Simulation summary

| Crystal | Space group | Case | Theory | Remark | Result | experimental value |
|---|---|---|---|---|---|---|
| Ga3AlO6 | No. 146 | neutral O vacancy (site 1 of 2), supercell size: 40 atoms, reference: pure elements | DFT (PBE) | doubtful: it includes the strain energy of another functional's geometry | defect formation enthalpy ΔH_f 4.93 eV | - |
| WMoSe4 | P-3m1 | neutral Se-on-Mo antisite, 36-atom cell | PBE+D3(BJ) | doubtful | net μ_spin per cell 0.105 Bohr magnetons; maximum spin magnetic moment on a single atom 0.029 Bohr magnetons | - |
| (110) FeNi2 surface | No. 139 | film thickness 8.9 Å | DFT (LDA) | doubtful | DOS spin polarization near E_F -70.08 % | - |
| (100) rutile TiO2 surface | - | film thickness 9.2 Å | hybrid DFT (HSE06) | - | CBM depth below vacuum 4.80 eV | TiO2 (rutile, P42/mnm): electron affinity 3.9 eV (approximate) |
| Al4As3P | No. 215 | Sn replacing Al, 1 out of 16 | DFT (r2SCAN) | doubtful: the moment doesn't fit the electron count, so bands are partly filled on this k-mesh | net μ_spin per cell 0.777 Bohr magnetons; maximum spin magnetic moment on a single atom 0.115 Bohr magnetons | - |
| Ta2O5 | No. 65 | F replacing O (site 2 of 3), dopant: F, 5% | DFT (PBE) | - | a 3.903 Å; lattice parameter b 13.19 Å; unit-cell edge length c 3.881 Å; ⟨d_NN⟩ (dopant site, 3-fold coordination) 2.236 Å; volume change per atom 0.901 % | - |
| TaNb2MoAs8 | No. 8 | Al replacing As (next to 3 Nb and 2 Ta), dopant: Al, 4.17% | DFT (PBE) | - | average DOS within approximately ±0.4 eV of the Fermi level 0.290 states/eV per atom | - |
| HfS2 | - | neutral Hf vacancy in a sheet, 36-atom cell | DFT (PBE) | - | vacuum work function 6.55 eV | - |
| (110) TaAs2 surface | No. 12 | film thickness 6.2 Å | DFT (PBEsol) | - | mean nearest-neighbour distance 2.596 Å; slab thickness between the outermost nuclei 5.261 Å; shortest interatomic distance 2.562 Å | - |
| Ge2Sb2Te5 | No. 8 | Bi replacing Sb (site 1 of 2), 1 out of 8 | MS2 | doubtful: it includes the strain energy of another functional's geometry | substitutional energy -0.14 eV | - |
| InGaSc2N4 | No. 156 | Si replacing Ga, 1 out of 4 | PET-OMAD-S (machine-learned potential) | - | substitutional energy -1.09 eV | - |
| CoAl | - | film with its surfaces parallel to the (110) planes, approximately 8 Å thick, with Ti on the outermost Al sites | DFT (PBEsol) | - | vacuum work function 4.74 eV | - |
| (100) Hf4CN surface | No. 65 | film thickness 7.6 Å | DFT (PBE) | - | calculated E_g 0.00 eV | - |
| Na2ZnS2 | Ibam | - | DFT (PBEsol) | - | E_f -0.99 eV/atom | - |
| (11-20) Au2AgPd surface | No. 187 | film thickness 8.7 Å | DFT (PBE) | - | vacuum work function 4.75 eV | - |
| Na2TaNbO6 | No. 146 | - | DFT (PBEsol) | - | effective mass of electrons 0.65 m₀ | - |
| zinc blende SiGe | - | neutral F interstitial defect, 32-site supercell | hybrid DFT (HSE06) | - | calculated largest E_g near the Fermi energy 0.643 eV; calculated gap between the highest occupied and lowest unoccupied levels 0.000 eV | Si0.5Ge0.5 (alloy, amorphous): optical gap 1.43 eV (film, hydrogenated a-Si,Ge:H, about 50 at.% Ge, magnetron sputtered, Tauc plot) |
| (010) KHS surface | No. 11 | film thickness 7.3 Å | MACE-MPA-0 (machine-learned potential) | - | surface energy per unit area 0.23 J m-2 | - |
| TiWO4 | I-4m2 | (100) surface, 7.8 Å film | DFT (r2SCAN) | - | surface energy per unit area 0.99 J m-2 | - |
| B2 CoFe | - | - | PET-OMat-S (machine-learned potential) | - | mean atomic volume 11.5 Å^3/atom | volume 11.66 Å³/atom (diffraction) |
| LuScSiGeO7 | No. 1 | - | DFT (PBE) | - | average distance between Ge and its 4 nearest neighbours 1.762 Å | - |
| 9R-ZnS | R3m | (11-20) surface, 3.7 Å film | DFT (LDA) | - | surface energy per unit area 0.53 J m-2 | - |
| (10-10) Co2Cu surface | No. 164 | film thickness 6.4 Å | DFT (PBEsol) | - | surface energy per unit area 2.63 J m-2 | - |
| δ-TiH2 | - | neutral H vacancy, H-rich limit, 48-atom supercell | DFT (LDA) | doubtful: it includes the strain energy of another functional's geometry | defect formation enthalpy ΔH_f 1.27 eV | - |
| Ge2SSe | No. 11 | - | SCAN | - | calculated E_g 1.06 eV | Ge2SSe (alloy, Pnma): band gap 1.38 eV (polarised absorption and photoreflectance) |
| Mo4S5SeTe2 | Cm | sheet, 2 layers | PBE0@PBE | - | calculated E_g 1.81 eV | - |
| α-SnO | No. 129 | - | DFT (PBEsol) | - | average DOS within approximately ±0.4 eV of the Fermi level 0.049 states/eV per atom | - |
| (0001) phenacite-type Ge3N4 surface | - | film thickness 4.7 Å | WC | - | calculated E_g 0.39 eV | - |
| DyPtBi | No. 216 | - | PBE+U | - | net magnetization 1.63 μB/atom | - |
| Ta2Ga3Ag3 | No. 115 | - | DFT (PBEsol) | - | calculated E_g 0.00 eV | - |
| MgMnRh4O8 | No. 216 | - | DFT (PBE) | - | E_f -1.12 eV/atom | - |
| InSbSe3 | - | neutral In vacancy in a sheet, supercell size: 35 atoms, reference: pure elements | DFT (r2SCAN) | - | defect formation enthalpy ΔH_f 4.03 eV | - |